According to PBEsol+D3(BJ)+U, LaMg2 in P6_3/mmc (cell parameters taken from CaMg2) has a mean density of states in a window of roughly ±0.4 eV centred on E_F of 1.102 states/eV per atom.
According to GGA-PBEsol, HgZnSeTe in R3m has a stiffness matrix element C44 of 16.43 GPa, a ν_VRH of 0.336, a polycrystalline longitudinal sound velocity of 3.313 km s⁻¹, a transverse elastic wave velocity in the polycrystal of 1.648 km s⁻¹ and a θ_D from elastic constants of 180.5 K.
At the rev-vdW-DF2 level, hexagonal boron nitride (-1.5% (0001) biaxial strain) shows an elastic strain energy of 14.12 meV atom⁻¹ and a mean in-plane stress σ_∥ (positive = tensile) of -17.32 GPa.
At the SevenNet-l3i5+D3(BJ) (machine-learned potential) level, lanthanum yttriate in P3m1 ((10-10)-plane biaxial strain: -1.5%, cell clamped out of plane) shows an elastic strain energy of 5.644 meV atom⁻¹ and a mean in-plane stress σ_∥ (positive = tensile) of -4.169 GPa.
According to HSE, B1 neodymium monotelluride has a magnetization M of 1.64 μ_B/atom.
At the MS2 level, TiMo3N4 in P-6m2 shows a mean atomic volume of 9.9 Å^3/atom.
At the GGA-PBEsol level, NaGe2 in P-3m1 shows a frequency of the lowest Γ-point optical mode (negative values denote imaginary frequencies) of 109.7 cm-1.
According to GGA-PBEsol, ordered Sc0.5In0.5N in Pmmm has a D_calc of 6.556 g/cm^3, an avg. NN distance r_NN of 2.254 angstrom, an a of 3.237 angstrom, a unit-cell parameter b of 4.570 angstrom and a cell length c of 9.647 angstrom.
At the LDA level, ScGaAl2N4 in P-42m shows a theoretical bandgap energy of 2.99 eV.
At the MACE-MPA-0 (machine-learned potential) level, WMoIrPt in Pmm2 shows a mean atomic volume of 15.1 Å^3/atom.
At the MS2 level, ordered In0.5Ga0.5P in P-4m2 (cell parameters taken from InAlP2) shows a m_e* of 0.11 m₀. As measured, In0.5Ga0.5P (alloy, F-43m) has an electron mass of 0.092 m_e (film, optically detected cyclotron resonance).
At the GGA-PBEsol level, ordered Zr0.5Ti0.5O2 in I-4m2 (uniaxially strained by +1% along [110]) shows an average Poisson strain of -0.417 %.
According to GGA-PBEsol, Zr4Nb3N7 in C2/m has a theoretical bandgap energy of 0.00 eV.
At the GGA-PBE level, fluorite-type AuGa2 shows a mean density of states in a window of roughly ±0.2 eV centred on E_F of 0.327 states/eV per atom, an average Fermi velocity of 11.25 10⁵ m/s, a modulus of rigidity (Hill average) of 11.08 GPa, a Hill Young's modulus E_H of 31.58 GPa, a stiffness matrix element C11 of 82.13 GPa and a stiffness matrix element C12 of 63.65 GPa.
At the GGA-PBEsol level, Zr3Mn8Si in P3m1 (uniaxial strain ∥ [0001]: +2.4%, transverse dimensions constant) (remark: doubtful) shows a mean density of states in a window of roughly ±0.4 eV centred on E_F of 1.220 states/eV per atom, a DOS spin polarization near E_F of 1.78 %, a largest local magnetic moment (spin contribution) of 0.995 μ_B, an elastic strain energy of 6.546 meV atom⁻¹ and a longitudinal stress in uniaxial tension (+) or compression (−) of 6.871 GPa.
At the PBE+U level, CaEu2Al3Ge3 in P6_3/mmc shows a magnetization M of 0.00 μ_B/atom.
At the HSE06@PBE level, diphosphorus trioxide in Fd-3m shows a theoretical bandgap energy of 5.45 eV.
According to r2SCAN+rVV10, PbSnSSe in Amm2 (uniaxial strain ∥ [100]: +1.6%, transverse dimensions constant) (remark: doubtful) has a m_e* of 0.23 m₀.
At the GGA-PBE level, GaAlNAs in Pmm2 (+1.5% (001) biaxial strain) shows a mean atomic volume of 16.8 Å^3/atom.
According to GGA-PBE, InGaPAs in Pmn2_1 (-2% (001) biaxial strain) has a mean atomic volume of 24.5 Å^3/atom.
According to r2SCAN+rVV10, rhenium(VI) chloride in R-3 (at a pressure of 6 GPa) has a mean atomic volume of 19.9 Å^3/atom.
At the GFN1-xTB (tight binding) level, In2Ga3AlP6 in Cm shows a mean atomic volume of 23.3 Å^3/atom.
According to PW91, ZrHfPtSe6 in R3 (remark: doubtful: it includes the strain energy of another functional's geometry) has an E_f of -0.97 eV atom⁻¹.
At the GGA-PBEsol level, rubidium lead tribromide in Pm-3m (cell parameters taken from RbCdBr3) (remark: doubtful) shows a theoretical E_g (direct) of 0.172 eV.